Computed values

compound & space group & case & experimental value & method & result \\
\hline
tetragonal Li$_2$CrF$_6$ (lithium chromium fluoride) & #136 & uniaxial strain ε = +1% along [001] & unstrained Li2CrF6 (P21/c): volume 10.38 Å³/atom (diffraction) & PET-OMat-S (machine-learned potential) & cell volume per atom 11 Å³ per atom \\
HfWO4 & Pc & +1.6% biaxial strain in the (010) plane & - & PBEsol & mean density of states in a window of roughly ±0.4 eV centred on E$_F$ 0.383 states/eV per atom \\
In4GaAlP6 & P3m1 & - & - & PET-OMAD-S (machine-learned potential) & formation energy from the elements -0.3 eV atom⁻¹ \\
cubic NaTl$_3$ intermetallic & #221 & - & - & PBEsol & mean density of states in a window of roughly ±0.2 eV centred on E$_F$ 0.512 states/eV per atom; VRH shear modulus G 8.90 GPa; VRH Young's modulus 24.32 GPa; elastic modulus C$_{11}$ 37.05 GPa; elastic modulus C$_{12}$ 26.91 GPa; elastic modulus C$_{44}$ 12.97 GPa \\
rhombohedral TaMnMoP$_3$ (tantalum manganese molybdenum phosphide) & #146 & - & - & PBE & ρ$_{0λ}$ averaged over transport directions 15.39 10⁻¹⁶ Ω m²; in-plane ρλ product 19.39 10⁻¹⁶ Ω m²; c-axis resistivity scaling figure of merit (ρ$_{0λ}$) 10.89 10⁻¹⁶ Ω m² \\
monoclinic PtPd$_2$NiGe$_4$ (platinum palladium nickel germanide) & #6 & - & - & PBE & formation energy from the elements -0.4 eV atom⁻¹ \\
orthorhombic ZrVMn intermetallic & #74 & uniaxial strain ε = -0.75% along [010] & - & MACE-MPA-0 (machine-learned potential) & strain-induced change in total energy 0.410 meV per atom; axial stress under uniaxial loading (tensile positive) -1.126 GPa \\
hexagonal ordered W$_{0.5}$Mo$_{0.5}$Se$_2$ & #187 & (0001) biaxial strain, ε$_∥$ = +1.6%, ε$_⊥$ = 0 & W0.5Mo0.5Se2 (monolayer, P63/mmc): optical gap 1.57 eV (monolayer, 300 K, photoluminescence) & GFN1-xTB (tight binding) & theoretical bandgap 0.8 eV \\